Computed values

[HSE06 hybrid DFT] BaCuSeF (space group P4/nmm): lattice parameter a = 4.242 angstrom, length of lattice vector c = 9.202 angstrom, ρ_calc = 5.995 g/cm3, average nearest-neighbor distance = 2.592 angstrom [experiment: a = 4.239, c = 9.122 Å]
[r2SCAN meta-GGA] epsilon-dititanium nitride: lattice parameter a = 4.935 angstrom, length of lattice vector c = 3.023 angstrom, ρ_calc = 4.951 g/cm3, average nearest-neighbor distance = 2.072 angstrom, smallest first-neighbour distance of titanium = 2.072 angstrom, distance from Ti to its farthest first-shell neighbor = 2.073 angstrom [experiment: a = 4.945, c = 3.034 Å (database), density = 4.913 g/cm³ (X-ray density)]
[r2SCAN meta-GGA] NaLaSe2 (space group R-3m): lattice parameter a = 4.371 angstrom, length of lattice vector c = 20.74 angstrom, ρ_calc = 4.643 g/cm3, average nearest-neighbor distance = 3.039 angstrom, average distance from Se to its 6 nearest neighbors = 3.059 angstrom [experiment: a = 4.348, c = 20.79 Å (NaFeO2 type)]
[DFT (PBEsol)] NaIH6 (space group R-3m) (remark: doubtful): lattice parameter a = 5.923 angstrom, length of lattice vector c = 14.70 angstrom
[r2SCAN meta-GGA] Ag2Cu3Zn (space group P4/mmm): lattice parameter a = 2.788 angstrom, length of lattice vector c = 10.61 angstrom, ρ_calc = 9.494 g/cm3, average nearest-neighbor distance = 2.617 angstrom
[r2SCAN meta-GGA] RuPtO4 (space group Cmmm), at 2 GPa: lattice parameter a = 6.364 angstrom, cell parameter along the b axis = 6.373 angstrom, length of lattice vector c = 3.129 angstrom, ρ_calc = 9.425 g/cm3, average nearest-neighbor distance = 1.957 angstrom, smallest first-neighbour distance of ruthenium = 1.937 angstrom
[r2SCAN meta-GGA] CdZn5S4Se2 (space group P3m1): lattice parameter a = 3.924 angstrom, length of lattice vector c = 19.36 angstrom, ρ_calc = 4.666 g/cm3, average nearest-neighbor distance = 2.363 angstrom
[r2SCAN meta-GGA] Pt2AuZn3 (space group P4/mmm), at 3 GPa: lattice parameter a = 2.841 angstrom, length of lattice vector c = 10.72 angstrom, ρ_calc = 15.02 g/cm3, average nearest-neighbor distance = 2.661 angstrom, smallest first-neighbour distance of gold = 2.782 angstrom, distance from Au to its farthest first-shell neighbor = 2.841 angstrom
[HSE06 hybrid DFT] Zn2Cd3SSe4 (space group Imm2), +1.5% biaxial strain in the (001) plane: lattice parameter a = 4.231 angstrom, cell parameter along the b axis = 21.27 angstrom, length of lattice vector c = 5.798 angstrom, ρ_calc = 5.193 g/cm3, average nearest-neighbor distance = 2.508 angstrom, smallest first-neighbour distance of zinc = 2.477 angstrom
[r2SCAN meta-GGA] Sr2RuH6 (space group Fm-3m): lattice parameter a = 7.591 angstrom, ρ_calc = 4.287 g/cm3, average nearest-neighbor distance = 1.933 angstrom, smallest first-neighbour distance of ruthenium = 1.716 angstrom, distance from Ru to its farthest first-shell neighbor = 1.716 angstrom [experiment: a = 7.6 Å (fluorite-type metal lattice, X-ray powder diffraction), density = 4.25 g/cm³ (fluorite-type metal lattice)]
[HSE06+D3] PSF3 (thiophosphoryl fluoride) (space group Pmn2_1) (remark: doubtful: two programs disagree under rVV10): lattice parameter a = 6.821 angstrom, length of lattice vector c = 4.850 angstrom
[r2SCAN meta-GGA] NbP2 (niobium diphosphide) (space group C2/m), +1% biaxial strain in the (001) plane: lattice parameter a = 8.962 angstrom, cell parameter along the b axis = 3.328 angstrom, length of lattice vector c = 7.538 angstrom, ρ_calc = 5.257 g/cm3, average nearest-neighbor distance = 2.471 angstrom, smallest first-neighbour distance of phosphorus = 2.206 angstrom [experiment: unstrained NbP2 (C2/m): density = 5.392 g/cm³ (X-ray)]
[r2SCAN meta-GGA] Mo2Cr3Fe (space group R-3m), at 12 GPa: lattice parameter a = 4.632 angstrom, length of lattice vector c = 11.72 angstrom, ρ_calc = 9.231 g/cm3, average nearest-neighbor distance = 2.460 angstrom, smallest first-neighbour distance of chromium = 2.316 angstrom, distance from Cr to its farthest first-shell neighbor = 2.368 angstrom
[r2SCAN meta-GGA] 4H-zinc sulfide (space group P6_3mc): lattice parameter a = 3.808 angstrom, length of lattice vector c = 12.47 angstrom, ρ_calc = 4.133 g/cm3, average nearest-neighbor distance = 2.333 angstrom, smallest first-neighbour distance of sulfur = 2.333 angstrom, distance from S to its farthest first-shell neighbor = 2.338 angstrom [experiment: a = 3.81, c = 12.45 Å (4H); ZnS (phase not stated): density = 4.05 g/cm³]
[r2SCAN meta-GGA] CoNi5 (space group Cmmm): lattice parameter a = 3.489 angstrom, cell parameter along the b axis = 10.45 angstrom, length of lattice vector c = 3.475 angstrom, ρ_calc = 9.240 g/cm3, average nearest-neighbor distance = 2.451 angstrom
[r2SCAN meta-GGA] Rh5Pb3 (space group Cmmm): lattice parameter a = 7.518 angstrom, cell parameter along the b axis = 8.639 angstrom, length of lattice vector c = 4.229 angstrom, ρ_calc = 13.74 g/cm3, average nearest-neighbor distance = 2.758 angstrom
[r2SCAN+D3(BJ)] Zr3TiTe8 (space group R-3m): lattice parameter a = 7.867 angstrom, length of lattice vector c = 20.83 angstrom, ρ_calc = 5.991 g/cm3, average nearest-neighbor distance = 2.842 angstrom
[r2SCAN meta-GGA] InTaSe4 (space group P2/c), +2% uniaxial strain along [100]: lattice parameter a = 6.089 angstrom, cell parameter along the b axis = 7.625 angstrom, length of lattice vector c = 6.519 angstrom, ρ_calc = 6.725 g/cm3, average nearest-neighbor distance = 2.568 angstrom, avg. transverse strain ε_T = -0.569 %
[r2SCAN meta-GGA] Ba3In2O6 (space group I4/mmm): lattice parameter a = 4.203 angstrom, length of lattice vector c = 21.65 angstrom, ρ_calc = 6.406 g/cm3, average nearest-neighbor distance = 2.253 angstrom, smallest first-neighbour distance of barium = 2.566 angstrom, distance from Ba to its farthest first-shell neighbor = 2.780 angstrom [experiment: a = 4.187, c = 21.704 Å (diffraction)]
[HSE06 hybrid DFT] KLa2NbO6 (space group C2/m), -1% biaxial strain in the (001) plane: lattice parameter a = 12.62 angstrom, cell parameter along the b axis = 5.722 angstrom, length of lattice vector c = 8.970 angstrom, ρ_calc = 5.395 g/cm3, average nearest-neighbor distance = 2.117 angstrom, smallest first-neighbour distance of potassium = 2.601 angstrom
[r2SCAN meta-GGA] Mg3CdSSeTe2 (space group Cm), at 3 GPa: lattice parameter a = 8.592 angstrom, cell parameter along the b axis = 8.594 angstrom, length of lattice vector c = 7.366 angstrom, ρ_calc = 4.145 g/cm3, average nearest-neighbor distance = 2.534 angstrom, smallest first-neighbour distance of magnesium = 2.430 angstrom
[DFT (PBEsol)] CuYSn (space group P63mc): lattice parameter a = 4.478 angstrom, length of lattice vector c = 7.185 angstrom, ρ_calc = 7.217 g/cm3, average nearest-neighbor distance = 2.740 angstrom [experiment: a = 4.513, c = 7.274 Å (powder and single-crystal XRD)]
[r2SCAN+rVV10] SnMo2S5Se (space group Cm), -3% biaxial strain in the (001) plane: lattice parameter a = 13.35 angstrom, cell parameter along the b axis = 3.242 angstrom, length of lattice vector c = 8.860 angstrom, ρ_calc = 5.082 g/cm3, average nearest-neighbor distance = 2.448 angstrom, smallest first-neighbour distance of molybdenum = 2.365 angstrom
[HSE06 hybrid DFT] Mg2Zn3CdS2Se4 (space group P1), -4.5% biaxial strain in the (100) plane: lattice parameter a = 6.888 angstrom, cell parameter along the b axis = 6.726 angstrom, length of lattice vector c = 6.745 angstrom, ρ_calc = 4.519 g/cm3, average nearest-neighbor distance = 2.379 angstrom, smallest first-neighbour distance of magnesium = 2.387 angstrom
[HSE06 hybrid DFT] CsY2TlSe4 (space group P-6m2): lattice parameter a = 4.204 angstrom, length of lattice vector c = 16.10 angstrom, ρ_calc = 5.598 g/cm3, average nearest-neighbor distance = 3.030 angstrom
[r2SCAN meta-GGA] TiV2Ru (space group F-43m): lattice parameter a = 6.046 angstrom, ρ_calc = 7.538 g/cm3, average nearest-neighbor distance = 2.618 angstrom, smallest first-neighbour distance of vanadium = 2.618 angstrom, distance from V to its farthest first-shell neighbor = 2.618 angstrom
[r2SCAN meta-GGA] MgCd2HgS4 (space group I-42m), -1% biaxial strain in the (001) plane: lattice parameter a = 5.768 angstrom, length of lattice vector c = 11.86 angstrom, ρ_calc = 4.864 g/cm3, average nearest-neighbor distance = 2.483 angstrom, smallest first-neighbour distance of mercury = 2.568 angstrom, distance from Hg to its farthest first-shell neighbor = 2.568 angstrom
[r2SCAN meta-GGA] YSc2In2N5 (space group Imm2): lattice parameter a = 3.292 angstrom, cell parameter along the b axis = 4.673 angstrom, length of lattice vector c = 16.31 angstrom, ρ_calc = 6.336 g/cm3, average nearest-neighbor distance = 2.279 angstrom
[r2SCAN+rVV10] 2H-WTe2 (space group P63/mmc), +0.8% uniaxial strain along [0001]: lattice parameter a = 3.537 angstrom, length of lattice vector c = 14.33 angstrom, ρ_calc = 9.392 g/cm3, average nearest-neighbor distance = 2.723 angstrom, smallest first-neighbour distance of tellurium = 2.723 angstrom, distance from Te to its farthest first-shell neighbor = 2.723 angstrom [experiment: unstrained WTe2 (orthorhombic, Pmn21): density = 9.43 g/cm³ (298 K)]
[r2SCAN meta-GGA] Cd2Fe3Si (space group R-3m): lattice parameter a = 5.181 angstrom, length of lattice vector c = 11.39 angstrom, ρ_calc = 7.908 g/cm3, average nearest-neighbor distance = 2.549 angstrom, smallest first-neighbour distance of iron = 2.417 angstrom, distance from Fe to its farthest first-shell neighbor = 2.948 angstrom
[HSE06+D3] Cu2SnBr6 (space group R-3): lattice parameter a = 6.757 angstrom, length of lattice vector c = 19.54 angstrom, ρ_calc = 4.676 g/cm3, average nearest-neighbor distance = 2.411 angstrom, smallest first-neighbour distance of tin = 2.635 angstrom, distance from Sn to its farthest first-shell neighbor = 2.635 angstrom
[r2SCAN+D3(BJ)] InGeO3 (space group P-31m): lattice parameter a = 5.305 angstrom, length of lattice vector c = 5.934 angstrom, ρ_calc = 5.407 g/cm3, average nearest-neighbor distance = 1.859 angstrom